First-principles data

Formula & Space group & Case & Functional & Remark & Result & expt. \\
\hline
orthorhombic NbV$_2$C & Cmcm & - & vdW-DF3-opt1 & - & electronic density of states near the Fermi level (within about 0.2 eV) 0.525 states/eV per atom & - \\
Sr3Ca5 & Cmmm & - & MS1 & - & electronic density of states near the Fermi level (within about 0.4 eV) 1.015 states/eV per atom & - \\
monoclinic Ag$_4$Ge$_2$S$_4$TeSe & Cm & - & HSE & - & volume per atom 25 Å^3/atom & - \\
(11-20)-oriented rhombohedral Al$_2$B$_3$P$_4$As surface & R3m & 6.9 Å film & DFT-LDA & - & calculated minimum direct energy gap 0.854 eV & - \\
ScZr5N6 & C2/m & (010) surface, 9.6 Å film & GGA-PBEsol & - & specific surface energy 3.0 J m-2 & - \\
trigonal Nb$_3$V$_8$Mo & P3m1 & substitutional Zr on the Nb site ($\mathrm{Zr_{Nb}}$) (next to 4 Nb and 12 V), 1 in 9 & HSE & - & electronic density of states near the Fermi level (within about 0.4 eV) 0.606 states/eV per atom & - \\
(100)-oriented tetragonal LaYBi surface & P4/nmm & 6.9 Å film & r2SCAN+SOC & doubtful: it includes the strain energy of another functional's geometry & specific surface energy 0.9 J m-2 & - \\
Ir$_3$Co & - & thin (100)-oriented layer, about 8 Å thick, with Fe for the outermost Co & r²SCAN & - & electronic density of states near the Fermi level (within about 0.2 eV) 0.936 states/eV per atom; largest local spin magnetic moment μ$_{spin}$ 3.394 Bohr magnetons & - \\
In5Cl3I2 & C2/m & (100) surface, 19.0 Å film & WC & - & ionization potential 5.1 eV & - \\
(100)-oriented tetragonal AgIn$_5$Sb surface & I4mm & 4.9 Å film & r²SCAN & doubtful: the cell's symmetry or starting geometry may have kept it from a lower structure & workfunction 4.1 eV & - \\
orthorhombic ZnO & Pbca & - & GGA-PBEsol & - & volume per atom 12 Å^3/atom & ZnO (P63mc): volume = 11.90 Å³/atom (293 K, diffraction) \\
(010)-oriented orthorhombic ReFeP surface & Pnma & 5.6 Å film & r²SCAN & - & electronic density of states near the Fermi level (within about 0.2 eV) 0.801 states/eV per atom; spin polarization near E$_F$ -15.07 %; largest local spin magnetic moment μ$_{spin}$ 2.180 Bohr magnetons & - \\
orthorhombic Ga$_3$Al$_3$As$_4$Sb$_2$ & Pmm2 & neutral interstitial Al ($\mathrm{Al_{i}}$), 24-atom cell, from the pure elements & r2SCAN+rVV10 & doubtful: it includes the strain energy of another functional's geometry & E$_f$ 2.9 eV & - \\
orthorhombic VCu$_3$Ru$_5$ & Imm2 & - & HSE & doubtful: it includes the strain energy of another functional's geometry & E$_{mix}$ (ref. VRu$_8$ and VCu$_8$, both I4/mmm) 50.78 meV atom⁻¹ & - \\
Zr4TiN5 & I4/m & neutral Zr vacancy, 30-atom cell, from the pure elements & GGA-PBEsol & doubtful & E$_f$ 3.3 eV & - \\
monoclinic Ga$_3$Al$_5$N$_7$As & Cm & neutral N vacancy (VN) (site 1 of 7), 32-atom cell & rev-vdW-DF2 & - & electronic density of states near the Fermi level (within about 0.4 eV) 0.104 states/eV per atom & - \\